When CaTh4Ge5 [I4/m] is calculated with r2SCAN, the average volume per atom is 28 Å³/atom.
We ran r²SCAN+U+rVV10 on HfSc2CoO6 [Ibca] and found that its average volume per atom is 12 Å³/atom.
We ran r²SCAN+rVV10 on NiY2SiCl2 [P3m1] and found that its average volume per atom is 22 Å³/atom.
When MgCuAgSiTe4 [Pc] is calculated with r²SCAN+rVV10, the average volume per atom is 29 Å³/atom.
When CoFe2 [P-3m1] is calculated with r2SCAN, the average volume per atom is 11 Å³/atom.
We ran r²SCAN+rVV10 on K4MgS3 [P-1] and found that its average volume per atom is 27 Å³/atom.
We ran r2SCAN on G-phase Ni16Sc6Ge7 and found that its average volume per atom is 13 Å³/atom.
When Sc4GeS2 [Cmcm] is calculated with r2SCAN, the average volume per atom is 19 Å³/atom.
When Sn3Ta2Ti4C4 [P-6m2] is calculated with LDA, the average volume per atom is 14 Å³/atom.
We ran r2SCAN on TiMn2Sr6Ge3O18 [Pmmm] and found that its average volume per atom is 11 Å³/atom.
We ran r²SCAN+rVV10 on Mo3Hg2I8 [P-1] and found that its average volume per atom is 34 Å³/atom.
When W7TiY7SiO32 [P1] is calculated with r²SCAN+U, the average volume per atom is 12 Å³/atom.
When Lu2(CN2)3 (lutetium carbodiimide) [P6/mmm] is calculated with r2SCAN, the average volume per atom is 17 Å³/atom. Experimentally, Lu2(CN2)3 (R32) has a volume of 15.16 Å³/atom (293 K, diffraction).
We ran r²SCAN+rVV10 on CsBiO2 [C2/c] and found that its average volume per atom is 23 Å³/atom.
When Al6Ga5Mg2Li11O24 [P1] is calculated with r2SCAN, the average volume per atom is 10 Å³/atom.
We ran r2SCAN on IrPtNi2O8 [Cmmm] and found that its average volume per atom is 10 Å³/atom.
We ran r2SCAN on SnMgK2 [Cmcm] (non-spin-polarized) and found that its average volume per atom is 37 Å³/atom.
We ran r²SCAN+U on FeVO4 (iron vanadate) [P3_121] and found that its average volume per atom is 16 Å³/atom. When FeVO4 (Cmcm) is measured, the volume is 11.86 Å³/atom (diffraction).
We ran r²SCAN+rVV10 on zinc-blende silver chloride and found that its average volume per atom is 26 Å³/atom. In experiments on AgCl (Fm-3m), the volume is 21.33 Å³/atom (diffraction).
When LiGdMg2B8F32 [C2/m] is calculated with r²SCAN+rVV10, the average volume per atom is 11 Å³/atom.
When orthorhombic Cu3AsS4 is calculated with r2SCAN, the average volume per atom is 18 Å³/atom. In the lab, Cu3AsS4 (Pmn21) shows a volume of 18.37 Å³/atom (diffraction).
We ran r2SCAN on Sn4AlCu3Ir2Hf5 [Cmc2_1] and found that its average volume per atom is 19 Å³/atom.
We ran r2SCAN on Gd2KH2S2 [I4/mmm] and found that its average volume per atom is 19 Å³/atom.
When CdCu2GeO4 [C2/c] is calculated with r2SCAN, the average volume per atom is 12 Å³/atom.
We ran r2SCAN on TcWTa14Ba8O48 [C2] and found that its average volume per atom is 16 Å³/atom.
We ran r²SCAN+rVV10 on WMgN2 [P6_3/mmc] and found that its average volume per atom is 10 Å³/atom.
When AlPt2Ti2Sb [P-4m2] is calculated with r2SCAN, the average volume per atom is 19 Å³/atom.
When CsAgSiTe3 [Cmcm] is calculated with HSEsol, the average volume per atom is 38 Å³/atom.
When Ga2NiSc2 [Amm2] is calculated with r2SCAN, the average volume per atom is 17 Å³/atom.
We ran r2SCAN on Hf5Hg4N4 [R-3m] and found that its average volume per atom is 16 Å³/atom.
We ran r2SCAN on SrMg3Pt2 [P6/mmm] and found that its average volume per atom is 21 Å³/atom.
We ran r²SCAN+rVV10 on CdSnP2 [R3m] and found that its average volume per atom is 25 Å³/atom.